Simulation summary

DFT (PBE) gives cobalt (Co) [Fm-3m, #225] a stiffness matrix element C12 of 176.2 GPa, a stiffness matrix element C44 of 148.8 GPa, a largest single-site spin moment (m_max) of 1.700 μB, a polycrystalline Poisson's ratio ν (Hill average) of 0.293, a polycrystalline longitudinal sound velocity of 6.296 km/s and a vt (polycrystal) of 3.406 km/s. As measured, Co (Fm-3m) has a C12 of 160 GPa (298 K), a C44 of 92 GPa (298 K) and a Poisson's ratio of 0.337 (β (fcc), 298 K). As measured, Co (P63/mmc) has a longitudinal speed of sound of 5.73 km/s (298 K). As measured, Co (cubic close-packed (fcc), nanocrystalline, Fm-3m) has an ordered moment of 1.8 μB (film, 21.6 nm, for Co, 300 K, SQUID magnetometry). As measured, Co (hcp, P63/mmc) has a transverse speed of sound of 3037 m/s (polycrystal).